First-principles data

Compound  Symmetry  Case  measured  Theory  Remark  Result
orthorhombic Al2SiO5(001) surface  Cmcm  4.5-Å-thick slab  -  DFT-PBEsol  -  E_vac − E_CBM 2.44 eV
rhombohedral Ti4CN3  R-3m  -  -  DFT-PBE  -  formation enthalpy -1.55 eV per atom
trigonal PbSbAsO6(11-20) surface  P312  7.7-Å-thick slab  -  DFT (LDA)  -  ionization potential 7.45 eV
In5P2AsSb2  P1  neutral As interstitial, 30-atom cell  -  DFT-PBEsol  -  calculated ε(lowest unoccupied) − ε(highest occupied) 0.000 eV
marcasite-type FeSe2(010) surface  Pnnm  8.7-Å-thick slab  -  r²SCAN+rVV10  doubtful  ionization potential 5.13 eV
La3AgAu3Sn4  Cm  -  -  PET-MAD-S 1.6 (machine-learned potential)  -  volume 25.2 A^3/atom
orthorhombic ZnCd3S2Se2  Fmm2  -  -  DFT-PBE  -  formation enthalpy -0.65 eV per atom
trigonal NaLi2H3  P-3m1  Na-site Ca, on 1 of 9 sublattice sites  -  DFT-PBE  -  total magnetization of the cell 1 Bohr magnetons; largest on-site spin moment 0.207 Bohr magnetons
β′-CuZn  -  -  formation enthalpy = -23.45 kJ/mol (β′, 298 K)  optB88-vdW  -  formation enthalpy -0.12 eV per atom
rhombohedral AlGaO3(0001) surface  R-3  8.8-Å-thick slab  -  DFT-PBEsol  -  surface energy 1.12 J/m^2
Ga4AlPAs4  I-4m2  -  -  DFT (LDA)  doubtful: it includes the strain energy of another functional's geometry  formation enthalpy -0.35 eV per atom
monoclinic Sb4SSeTe4  Cm  two-dimensional crystal, layer count 2  -  PBE+D3(BJ)  -  average nearest-neighbor distance ⟨d_NN⟩ 2.896 angstrom; out-of-plane distance between the outermost atoms 17.07 angstrom; average layer spacing d_avg 9.764 angstrom
hexagonal W3MoS8  P-6m2  -  Mo0.25W0.75S2 (alloy, P63/mmc): band gap = 2.27 eV (1 layer, 300 K, scanning tunnelling spectroscopy)  DFT-HSE06  -  calculated widest DOS gap near the Fermi level E_F 1.298 eV; calculated ε(lowest unoccupied) − ε(highest occupied) 1.298 eV
L12 MnPt3  Pm-3m  (111) surface, 6.7 Å film  -  DFT-PBE  -  net magnetic moment μ 1.13 μB per atom
B1 KF(001) surface  -  16.3-Å-thick slab  KF (Fm-3m): ionisation energy = 10.44 eV (photoelectric threshold)  DFT-r2SCAN  -  ionization potential 6.35 eV
BaSrTiPbO6  Pmm2  -  -  DFT-r2SCAN  -  CBM effective mass 0.51 m₀
rhombohedral PbSnPCl  R3m  -  -  r²SCAN+rVV10  -  DOS within ~0.4 eV of E_F 0.067 states/eV per atom
Mg4ZnCdO6  C2/m  -  -  SevenNet-0 (machine-learned potential)  -  formation enthalpy -2.18 eV per atom
Al3P2As  P3m1  neutral P vacancy (site 1 of 2), 24-atom cell  -  DFT-r2SCAN  -  avg. 1NN radial relaxation around the defect (+ outward, − inward) -0.143 angstrom; greatest distance moved by any host atom 0.459 angstrom
In4AlGaN6  Cm  -  -  PET-OMat-S (machine-learned potential)  -  Hill-averaged shear modulus G_H 69.33 GPa; aggregate Young's modulus Y (VRH) 177.7 GPa; maximum phonon frequency at Γ (simulation cell) 660.5 cm^-1; mixing enthalpy with respect to Cm In2AlN3 and Cm In2GaN3 1.046 meV/atom; VRH Poisson's ratio 0.281; Vickers hardness (empirical model) 10.47 GPa
tetragonal CuO(101) surface  P42/mmc  10.3-Å-thick slab  -  DFT-PBEsol  -  DOS within ~0.2 eV of E_F 0.615 states/eV per atom
monoclinic Y2C2IBr  Cm  two-dimensional crystal, layer count 2  -  PBE+D3(BJ)  -  DOS within ~0.2 eV of E_F 0.282 states/eV per atom
rhombohedral TaVC2(11-20) surface  R-3m  7.7-Å-thick slab  -  DFT-PBE  -  work function 4.05 eV
C49 TiSi2(001) surface  -  5.3-Å-thick slab  -  DFT-PBE  -  DOS within ~0.2 eV of E_F 0.498 states/eV per atom